Computed values

r2SCAN+rVV10 gives Zr3AlC2 MAX phase a formation enthalpy of -0.87 eV atom⁻¹. the study of a defect (r2SCAN, against HSE06's band edges) predicts that an O interstitial in tetragonal Ca2Ge7O16 (space group P-4b2, tetragonal) has an E_f(defect) at EF = (EV + EC)/2 for the most favorable chemical potentials of 2.87 eV and a ΔEf of the interstitial (EF at mid-gap, μ of the pure element) of 1.77 eV. HSEsol predicts that triclinic Mg8Ga16OTe15Se16 (space group P1, triclinic) has a calculated bandgap of 2.22 eV. r2SCAN meta-GGA gives an orthorhombic Nd3Ir(021) slab (space group Pnma, orthorhombic) a WF of 2.96 eV. r2SCAN+rVV10 gives Pd4AuIn (space group P4/mmm) a B0 of 174 GPa. HSE06 hybrid DFT gives tetragonal Ag2InGaTe4 (space group I-4, tetragonal) a calculated bandgap of 1.08 eV. Experiment gives AgGa0.5In0.5Te2 (alloy, I-42d) a band gap of 1.16 eV (film, 295 K, optical absorption edge). r2SCAN meta-GGA predicts that HfTaSi (space group I4/mmm) has a B0 of 173 GPa. r2SCAN+U+rVV10 gives a monoclinic Ni(NO3)2·2H2O(100) slab (space group P21/c, monoclinic) a specific surface energy of 0.27 J m-2. HSE06 hybrid DFT predicts that triclinic KSnO2 (space group P-1, triclinic) has a calculated bandgap of 3.61 eV. r2SCAN meta-GGA predicts that orthorhombic LaNi (space group Cmcm, orthorhombic) (non-spin-polarized) has a formation enthalpy of -0.26 eV atom⁻¹. In the lab, LaNi (Cmcm) shows a formation enthalpy of -49.6 kJ/mol (298 K, high temperature calorimetry). r2SCAN meta-GGA predicts that tetragonal ThPd5Au2 (space group I4/mmm, tetragonal) has a B0 of 154 GPa. r2SCAN meta-GGA gives the (10-12) surface of Hf5NiSn3 (space group P63/mcm) (no spin) (remark: perhaps lowered by a distortion) a specific surface energy of 1.59 J m-2. r2SCAN meta-GGA gives LiTi63 (space group Fmm2) a magnetization M of 0.00 μB per atom. RPBE predicts that an orthorhombic Co3FeO8(001) slab (space group Immm, orthorhombic) has a DFT-RPBE adsorption energy E_ads of Cl of 0.57 eV. r2SCANh predicts that rhombohedral Ca3GeN3 (space group R-3, rhombohedral) has a formation enthalpy of -0.97 eV atom⁻¹. r2SCAN0 predicts that rhombohedral Ba24Sr7MgO32 (space group R3m, rhombohedral) has a calculated bandgap of 4.56 eV.